W2V2Se3Te5 (P3m1, trigonal), FM / PBEsol / calculated band gap 0.00 eV
LaBiFe2O6 (R32), at 2.5 GPa / RPBE / D(E) averaged from about 0.2 eV below to about 0.2 eV above E_F 0.499 states/eV per atom / near-E_F spin polarization -60.11 % / maximum site-projected spin moment 2.793 Bohr magnetons
BaFe2P2 (I4/mmm, tetragonal) / PBEsol / unit cell dimension a 3.788 Å / cell parameter along the c axis 12.13 Å / crystallographic density D_x 5.931 g cm⁻³ / average nearest-neighbour interatomic distance 2.412 Å / d_min(Fe–first shell) 2.189 Å / longest Fe bond length in the first coordination shell 2.189 Å [observed: a = 3.844 Å (single crystal, single-crystal X-ray diffraction)]
La2YAlO6 (Pm, monoclinic) / PBE / electron effective mass m* 0.55 m_0
RuNiGa2 (P4/mmm, tetragonal) / r2SCAN / calculated band gap 0.00 eV
AlIn2GaAs4 (P-42m), +1.6% uniaxial strain along [001], other dimensions held / r2SCAN / electron effective mass m* 0.05 m_0
Hf4N3 (I4/mmm, tetragonal), (001) plane strained biaxially by -0.5% / r2SCAN / (001) out-of-plane strain 0.346 %
SnO2 (P42/nmc, tetragonal) / PBE / calculated E_g^dir 0.785 eV [observed: SnO2 (P42/mnm): band gap 3.6 eV (n-type)]
cubic PbHfO3 (Pm-3m), started as Pmmm / PBEsol / formation energy from the elements -2.63 eV per atom
La3ReO8 (Cmcm), +1.12% shear strain between [010] and [100] / PET-OMat-S+D3(BJ) (machine-learned potential) / energy relative to the unstrained structure 0.386 meV per atom / shear component of the stress tensor 0.793 GPa
B3 MgS / MACE-MPA-0 (machine-learned potential) / B_0 57 GPa [observed: MgS (Fm-3m): bulk modulus 78.9 GPa]
SrHfO3 (Imma, orthorhombic), uniaxial strain ∥ [100]: +1%, transverse dimensions constant / PBEsol / lowest Γ-point phonon frequency excluding acoustic modes (imaginary reported as negative) 65.06 cm⁻¹ / mean clamped-ion dielectric constant 4.433 / direction-averaged n(0) 2.105
WNbCN (R3m, rhombohedral) / r2SCAN (remark: doubtful: it includes the strain energy of another functional's geometry) / formation energy from the elements -0.44 eV per atom
Hf3ZrO8 (P-4m2, tetragonal), biaxially strained by -1.5% in the (100) plane, cell otherwise fixed / HSE06@PBE / calculated E_g^dir 6.337 eV
Fe6SnGe2Si3 (P3m1), +3.6% uniaxial strain along [0001], other dimensions held / PBEsol (remark: doubtful) / energy relative to the unstrained structure 12.59 meV per atom
InGaSb2 (P3m1, trigonal), pressurized to 2 GPa / PET-OMat-S (machine-learned potential) (remark: without LO-TO splitting) / highest optical phonon frequency at Γ 202 cm⁻¹
Hf2ZrS6 (C2/m, monoclinic), biaxially strained by -4.5% in the (001) plane, cell otherwise fixed / PBE+D3(BJ) / energy relative to the unstrained structure 35.18 meV per atom / mean in-plane stress σ_∥ (positive = tensile) -6.572 GPa
Zn4TeSe3 (P-43m) / PBE (remark: doubtful) / mean clamped-ion dielectric constant 8.122 / direction-averaged n(0) 2.850
Cd2AsF (P-6m2, hexagonal) / AM05 / calculated band gap 0.00 eV
ZrSiGe2 (P3m1, trigonal) / PBEsol / crystallographic density D_x 4.444 g cm⁻³ / average nearest-neighbour interatomic distance 2.464 Å / unit cell dimension a 4.001 Å / cell parameter along the c axis 14.26 Å / mean bond length between the Zr site and its 4 nearest neighbours 2.628 Å
LiAlTe2 (R3m, rhombohedral) / rev-vdW-DF2 (remark: doubtful: the gap is so narrow that the bands may be inverted) / hole conductivity effective mass (directional harmonic mean) 0.455 m_0
sudburyite (PdSb) (P63/mmc, hexagonal), pressurized to 1 GPa / PBEsol / resistivity–mean free path product in the basal plane 10.21 10⁻¹⁶ Ω m² / ρλ figure of merit for c-axis transport 10.31 10⁻¹⁶ Ω m²
Sn5MgO6 (P4mm, tetragonal), (001) plane strained biaxially by +1.5% / r2SCAN+D3(BJ) / volume 17.6 A^3/atom
TiCo2NiSi2 (Pmc21, orthorhombic), ε_[100] = -3%, uniaxial / PBE / D(E) averaged from about 0.4 eV below to about 0.4 eV above E_F 0.665 states/eV per atom